First-principles data

Within r²SCAN, HLaPtZr (#129) is found to have a volume of 20.1 Å3/atom.
AgHgSeBr (Pmma) was studied in r²SCAN+rVV10, where its volume equals 27.4 Å3/atom.
Se4Tl2Zn3 (#115) was studied in r²SCAN+rVV10, where its volume equals 24.8 Å3/atom.
RePt3B (P-3m1) was studied in GGA-PBEsol, where its volume equals 13.2 Å3/atom.
Within GGA-PBE, GeMnTh (#129) is found to have a volume of 20.8 Å3/atom.
Within GGA-PBEsol, LaRh (#194) is found to have a volume of 23.9 Å3/atom.
Within r²SCAN, Rh2FeIn (Fm-3m) is found to have a volume of 14.9 Å3/atom.
Within r²SCAN, Co4Ge3Zn5 (#99) is found to have a volume of 13.7 Å3/atom.
Within HSE06+D3, HfN4TiZn2 (#8) is found to have a volume of 11.1 Å3/atom.
CsMoNaO4 (#82) was studied in r²SCAN, where its volume equals 22.3 Å3/atom.
BaCdF6Rb2 (#4) was studied in r²SCAN, where its volume equals 19.9 Å3/atom.
Within r²SCAN, Ce2S5Sn (#55) is found to have a volume of 22.2 Å3/atom.
DyIr3B2 (P6/mmm) was studied in r²SCAN, where its volume equals 13.3 Å3/atom.
Within r²SCAN, AsBaPd (#194) is found to have a volume of 26.2 Å3/atom.
PbS27Zn26 (#216) was studied in r²SCAN, where its volume equals 20.1 Å3/atom.
Within r²SCAN+rVV10, Au3InBi (Cc) is found to have a volume of 22.3 Å3/atom.
MgZrSi (P4/nmm) was studied in r²SCAN+rVV10, where its volume equals 18.4 Å3/atom.
Within r²SCAN, FePSc (#62) is found to have a volume of 14.4 Å3/atom.
AlF2O6P2Rb (#164) was studied in r²SCAN, where its volume equals 14.2 Å3/atom.
Within GGA-PBE, Al5CaCsGe3 (#99) is found to have a volume of 24.4 Å3/atom.
CrO4Zn (#82) was studied in r²SCAN+U, where its volume equals 18.9 Å3/atom.
Ac2MgO4 (Cmce) was studied in r²SCAN, where its volume equals 14.7 Å3/atom.
MnFeCo4Ge2 (R-3m) was studied in r²SCAN, where its volume equals 11.5 Å3/atom.
As measured, O4PSc (I41/amd) has a volume of 10.43 Å³/atom (diffraction). Within r²SCAN, zircon-type O4PSc (#141) is found to have a volume of 10.5 Å3/atom.
D023-Ga3Zr (#139) was studied in GGA-PBE, where its volume equals 17.5 Å3/atom.
Within r²SCAN, CoFeGa2 (#139) is found to have a volume of 12.2 Å3/atom.
GaIrSn (#216) was studied in GGA-PBEsol, where its volume equals 19.1 Å3/atom.
Al4Re5Si6 (#79) was studied in r²SCAN, where its volume equals 13.3 Å3/atom.
When CeSi (Pnma) is measured, the volume is 24.42 Å³/atom (diffraction). CeSi (#63) was studied in GGA-PBE, where its volume equals 23.5 Å3/atom.
When Zn3(AsO4)2 (P21/c) is measured, the volume is 11.87 Å³/atom (diffraction). Within r²SCAN, Zn3(AsO4)2 (P-3) is found to have a volume of 12.9 Å3/atom.
Measurements on UIr2Si2 (P4/nmm) find a volume of 16.25 Å³/atom (diffraction). Within r²SCAN, UIr2Si2 (P4/nmm) (no spin) is found to have a volume of 16.4 Å3/atom.
Cs2Ge2O3 (#199) was studied in r²SCAN, where its volume equals 22.8 Å3/atom.